Calculated properties

CuIr2Ba (space group R3m); r2SCAN; volume 23 Å³/atom
L10 PdMn (space group P4/mmm), -1.5% uniaxial strain along [110]; PBEsol; volume 14 Å³/atom [experimental value: unstrained PdMn (P4/mmm): volume 14.84 Å³/atom (diffraction)]
AgScSe2 (space group R3m), +3% uniaxial strain along [0001]; PET-OMat-S+D3(BJ) (machine-learned potential); volume 23 Å³/atom
YNi4Al (space group Cmmm); PET-OMat-S (machine-learned potential); volume 14 Å³/atom
Si2SeS2 (space group Cc); LDA; volume 26 Å³/atom
Zn2Cd4SeS3Te2 (space group C2), -4.5% biaxial strain in the (001) plane; MACE-MPA-0 (machine-learned potential); volume 27 Å³/atom
BaPdGaSi2 (space group I4mm); PBEsol; volume 20 Å³/atom
CsLiTeCl6 (space group P312); LDA; volume 30 Å³/atom